Compound, Space group, System, Functional, Remark, Result, experiment
TlScS2 (thallium scandium sulfide), #194, +1% biaxial strain parallel to (0001), PBEsol, -, static dielectric constant 28, -
Re2CoSi (rhenium cobalt silicide), #216, -, WC, -, net magnetic moment 0.4 μB per atom, -
GaAs (gallium arsenide), -, two-dimensional (2D) nanosheet, PBE, -, lowest optical phonon at the zone centre (negative if imaginary) -110.3 cm⁻¹, -
zinc-blende BP, F-43m, -, GFN1-xTB (tight binding), -, volume 12 Å³ per atom, volume 11.68 Å³/atom (diffraction)
TaMoS4, P-6m2, +1.5% biaxial strain in the (0001) plane, PBE+D3(BJ), -, volume 19 Å³ per atom, -
beta-Ge3N4, #176, -, PBEsol, -, static dielectric constant 10, Ge3N4 (phase not stated): static permittivity 6.5 (film)
BeGeAs2, #160, at the lattice parameters of BeSnAs2, revTPSS, -, density of states within about 0.2 eV of the Fermi level 0.059 states/eV per atom, -
ordered Ta0.25Nb0.75Se2, #10, -, SevenNet-l3i5 (machine-learned potential), doubtful: it includes the strain energy of another functional's geometry, formation energy -0.8 eV per atom, -
PdSe (palladium selenide), #84, uniaxial strain ε = -1% along [100], PBEsol, -, lattice constant c 6.936 Å; density 7.902 g/cm³; mean distance to the nearest neighbour 2.433 Å; shortest distance from Pd to its first shell of neighbours 2.427 Å; longest distance from Pd to its first shell of neighbours 2.457 Å; mean transverse strain 0.391 %, "unstrained PdSe (B34, P42/m): a = 6.73, c = 6.91 Å; unstrained PdSe (P42/m): density 7.8 g/cm³"
LaYTa2O8 (lanthanum yttrium tantalum oxide), #3, +2.4% biaxial strain parallel to (001), PBE, -, longest distance from Ta to its first shell of neighbours 2.232 Å; strain normal to the (001) plane -1.613 %, -
NiSi2, Fm-3m, -2.4% uniaxial strain along [001], PBEsol, without LO-TO splitting, highest zone-center phonon frequency 359 cm⁻¹, -
TiVN2 (titanium vanadium nitride), #25, -, PBEsol, -, density of states within about 0.2 eV of the Fermi level 0.774 states/eV per atom; mean Fermi velocity 2.184 10⁵ m/s, -
SnGe2S3, #8, -, PET-OMAD-S (machine-learned potential), -, lowest optical phonon at the zone centre (negative if imaginary) 71.69 cm⁻¹, -
intermetallic MnFe2Co9, #123, -, MACE-MPA-0 (machine-learned potential), without LO-TO splitting, highest zone-center phonon frequency 218 cm⁻¹, -
ordered Si0.5Ge0.5, #194, -, RPBE, doubtful: it includes the strain energy of another functional's geometry, formation energy 0.4 eV per atom, -
HfZrGe2O8, P422, -, HSE06@PBE, -, calculated band gap 5.8 eV, -
AuSbAsBr, #160, -, PBE+D3(BJ), -, hole mass (harmonic mean over directions) 0.560 m_e, -
In2NTe, R-3m, -, PBE+rVV10L, -, density of states within about 0.2 eV of the Fermi level 0.389 states/eV per atom; mean Fermi velocity 6.993 10⁵ m/s, -
AgAuF4 (silver gold fluoride), #140, +2% biaxial strain parallel to (001), r²SCAN, -, "energy relative to the unstrained cell 1.350 meV/atom; mean in-plane stress, positive in tension 1.028 GPa", -
ordered Ge0.5Si0.5O2, #82, -, rigid-ion Morse (force field), doubtful, volume 19 Å³ per atom, -
MoB2 (molybdenum boride), #194, "biaxially strained by +4.5% in the (11-20) plane, cell otherwise fixed", LAK, -, density of states within about 0.2 eV of the Fermi level 0.182 states/eV per atom, -
VPBr, -, sheet, PBEsol, -, net magnetic moment 0.1 μB per atom, -
ordered Mg0.25Cd0.5Zn0.25S, #6, +1.2% biaxial strain parallel to (001), PBEsol, -, mean electron effective mass 0.17 electron masses, -
CuAu-type MgIn, -, +2% biaxial strain parallel to (110), PBE, -, lowest optical phonon at the zone centre (negative if imaginary) 106.5 cm⁻¹, -
intermetallic NiPd, #166, -, LAK, -, net magnetic moment 0.6 μB per atom, -
InBi, F-43m, "-2.4% biaxial strain in the (110) plane, other dimensions held", r²SCAN, doubtful, density of states within about 0.2 eV of the Fermi level 0.049 states/eV per atom, -
ordered Ta0.5Nb0.5Se4, #89, +1.6% biaxial strain parallel to (001), SCAN, -, density of states within about 0.2 eV of the Fermi level 0.251 states/eV per atom, -
Ba2TiPbO6, P4/mmm, -, r²SCAN, -, calculated smallest direct gap 0.753 eV, -
HfPtSe4 (hafnium platinum selenide), #10, +1.2% biaxial strain parallel to (100), PBE+D3(BJ), -, lattice constant a 5.829 Å; lattice constant b 3.786 Å; lattice constant c 6.173 Å; density 8.412 g/cm³; mean distance to the nearest neighbour 2.579 Å; shortest distance from Se to its first shell of neighbours 2.551 Å, -
Ru, #225, -, PBEsol, -, density of states within about 0.2 eV of the Fermi level 1.051 states/eV per atom; mean Fermi velocity 6.939 10⁵ m/s; shear modulus (Hill average) 200.2 GPa; Young's modulus (Hill average) 501.6 GPa; elastic constant C11 515.1 GPa; elastic constant C12 249.7 GPa, "Ru (P63/mmc): shear modulus 172 GPa, Young's modulus 410 GPa (293 K)"
ordered Cd0.5Zn0.5Ga2O4, #216, "uniaxially strained by +3% along [001], zero transverse strain", PBEsol, -, "energy relative to the unstrained cell 5.540 meV/atom; uniaxial stress, positive in tension 6.378 GPa", -
LiO3Cl, #11, -, MACE-MPA-0 (machine-learned potential), without LO-TO splitting, highest zone-center phonon frequency 950 cm⁻¹, -